Calculated properties

Calculations on a neutral Ag-on-Sr antisite defect (AgSr) in AuAgSr2O4 in C2/m (24-atom supercell, referenced to the pure elements) with DFT-r2SCAN yield an energy of formation of 6.77 eV.
Calculations on Mn substituting for Cu in orthorhombic Cu2GeSe3 in Imm2 (1 in 10) with PBEsol+DMFT yield a largest lasting magnetic moment of any d shell in the paramagnetic regime of 4.389 Bohr magnetons and a largest instantaneous d-electron local moment of 4.441 Bohr magnetons.
Calculations on substitutional Ca on the Mg site (CaMg) in B8 MgTe (1/24 substitution) with DFT-r2SCAN yield a unit-cell edge length a of 4.218 Å, a c lattice constant of 6.904 Å, a ⟨d_NN⟩ (dopant site, 6-fold coordination) of 3.083 Å and a volumetric strain based on volume per atom of 1.057 %.
Calculations on a two-dimensional crystal of MnSbTe in P3m1 (1 monolayer) with DFT-HSE06 yield an electron work function of 4.90 eV.
With DFT (LDA), we obtain for a neutral H interstitial (H_i) in ZnCdMg2O4 in Cm (32-atom supercell, referenced to the pure elements) (remark: doubtful: it includes the strain energy of another functional's geometry) an energy of formation of 0.39 eV.
With PET-OMAD-S (machine-learned potential), we obtain for substitutional Cl on the C site (ClC) (site 1 of 2) in Ti8C4N3O in R-3m (1/8 substitution) a substitution energy E_sub of 2.87 eV.
Calculations on substitutional Ga on the Ge site (GaGe) (site 2 of 2) in GeNO2 in Pm (1/8 substitution) with rVV10 yield a total spin magnetic moment of the cell of 1 Bohr magnetons and a max. atomic spin moment m_s of 0.313 Bohr magnetons.
With DFT-r2SCAN, we obtain for the (010) face of MoV3 in Cmcm (thickness t = 12.6 Å) an electron work function of 4.74 eV.
With DFT-HSE06, we obtain for AlInHf2 in P4/mmm a bulk modulus K of 108 GPa.
Calculations on Al3Nb2Hf4C3 in C2/c with optB88-vdW yield a DOS near E_F (about ±0.4 eV) of 0.358 states/eV per atom.
With PET-OMAD-S (machine-learned potential), we obtain for the (101) face of Bi2PdY in P4/nmm (thickness t = 8.2 Å) a surface formation energy of 0.72 J m⁻².
With DFT-HSE06, we obtain for the (001) face of Ti4HfC2N3 in C2/m (thickness t = 4.8 Å) a DOS near E_F (about ±0.2 eV) of 0.230 states/eV per atom.
With DFT-r2SCAN, we obtain for NpSi in Cmcm a volume of 17.6 A^3/atom. Experimentally, NpSi (Pnma) has a volume of 21.18 Å³/atom (diffraction).
Calculations on the (100) face of Rh2CaGe2 in P4/nmm (thickness t = 8.4 Å) with DFT-r2SCAN yield a DOS near E_F (about ±0.2 eV) of 0.376 states/eV per atom.
Calculations on Au2TbSi2 in I4/mmm with BEEF-vdW yield a DOS near E_F (about ±0.4 eV) of 1.159 states/eV per atom, a spin polarization around the Fermi energy of -77.72 % and a max. atomic spin moment m_s of 5.595 Bohr magnetons. Experimentally, it has an ordered moment of 8.7 μB (for Tb).
Calculations on a neutral Bi vacancy (VBi) in BiSnCuSe3 in P21/m (24-atom supercell, referenced to the pure elements) with DFT-PBEsol yield an energy of formation of 1.41 eV.
With DFT-HSE06, we obtain for the (110) surface of La5Zn4Al in P4/mmm (10.4 Å film) an electron work function of 2.91 eV.
With vdW-DF-C09, we obtain for the (110) surface of TaMnCo2 in Fm-3m (8.3 Å film) (remark: doubtful: it includes the strain energy of another functional's geometry) a surface formation energy of 3.02 J m⁻².
With rVV10, we obtain for Al2C in P63/mmc (remark: doubtful: it includes the strain energy of another functional's geometry) a formation energy per atom of -0.04 eV/atom.
Calculations on a neutral Sb-on-Pd antisite defect (SbPd) (site 1 of 3) in Pd4MgBa2Sb3 in P-4m2 (40-atom supercell, referenced to the pure elements) with DFT-PBEsol yield an energy of formation of 1.37 eV.
Calculations on substitutional Sb on the N site (SbN) (site 5 of 5) in GaIn4N5 in R3m (1/15 substitution) with DFT-PBEsol yield a substitution energy E_sub of 3.56 eV.
Calculations on TiZr2Ga2 in P4/mbm with DFT-PBEsol yield a DOS near E_F (about ±0.4 eV) of 1.031 states/eV per atom, a spin polarization around the Fermi energy of 0.69 %, an isotropic shear modulus μ (Hill approximation) of 77.60 GPa, an E_Hill of 192.4 GPa, a C11 of 215.9 GPa and a C12 of 71.52 GPa.
Calculations on substitutional Pb on the Ag site (PbAg) in AgCo4Hf in F-43m (1/4 substitution) with PBEsol+DMFT yield a largest lasting magnetic moment of any d shell in the paramagnetic regime of 0.580 Bohr magnetons and a largest instantaneous d-electron local moment of 1.533 Bohr magnetons.
With DFT-HSE06, we obtain for substitutional Cr on the Mo site (CrMo) in Al4CuMo in P4/mmm (1/4 substitution) a substitution energy E_sub of -0.24 eV.